rev-vdW-DF2 predicts that a (100)-oriented slab of Sc2PdSi2 (about 13 Å thick (on the ordered crystal's own axes), with Zr for the outermost Sc) has a computed VBM–CBM gap of 0.00 eV.
HSE06+D3(BJ) gives Hf2ZrTiTe8 (C2/m) a computed VBM–CBM gap of 0.00 eV.
EV93 predicts that a (110) slab of LiYS2 (I41/amd, tetragonal) (9.5 Å film) has a computed VBM–CBM gap of 2.03 eV.
hybrid DFT (HSE06) predicts that the (010) surface of Ca2GaGeAs (P21/m) (4.1 Å film) has a computed VBM–CBM gap of 0.85 eV.
hybrid DFT (HSE06) gives a (100) slab of La2Cu2O5 (Pbam, orthorhombic) (5.4 Å film) a computed VBM–CBM gap of 0.00 eV.
hybrid DFT (HSE06) gives the (10-10) surface of Mg4Au3As (R-3m) (5.3 Å film) a computed VBM–CBM gap of 0.00 eV.
r²SCAN+SOC gives a (100) slab of La2NBi (P4/nmm, tetragonal) (11.9 Å film) a computed VBM–CBM gap of 0.00 eV.
DFT (r2SCAN) predicts that Pt3Cu7 (C2/m, monoclinic) has a computed VBM–CBM gap of 0.00 eV.
DFT (r2SCAN) gives a (11-20) slab of MnFe2Co (P-6m2, hexagonal) (7.3 Å film) a computed VBM–CBM gap of 0.00 eV.
hybrid DFT (HSE06) gives Ni7Li3Cu2 (Pmm2, orthorhombic) a computed VBM–CBM gap of 0.00 eV.
optB88-vdW predicts that a (11-20) slab of Ir3Co (P-6m2, hexagonal) (5.4 Å film) has a computed VBM–CBM gap of 0.00 eV.
hybrid DFT (HSE06) predicts that a (100) slab of VW3N4 (Imm2, orthorhombic) (5.7 Å film) has a computed VBM–CBM gap of 0.00 eV.
hybrid DFT (HSE06) gives the (010) surface of CaNi2P4 (Fddd) (9.2 Å film) a computed VBM–CBM gap of 0.00 eV.
rVV10 gives a 2D sheet of copper(II) tetracyanoborate (C2/m, monoclinic) (1 layer) a computed VBM–CBM gap of 0.97 eV.
HSEsol gives a (110) slab of In2AsSb (Pmc21, orthorhombic) (7.7 Å film) a computed VBM–CBM gap of 1.30 eV. In experiments on InAs0.50Sb0.50 (alloy, zinc blende, F-43m), the band gap is 0.11 eV (film, 5 K, magneto-infrared transmission).
r²SCAN+D3(BJ) gives the (110) surface of AuSnSb2 (I-42d) (4.5 Å film) a computed VBM–CBM gap of 0.00 eV.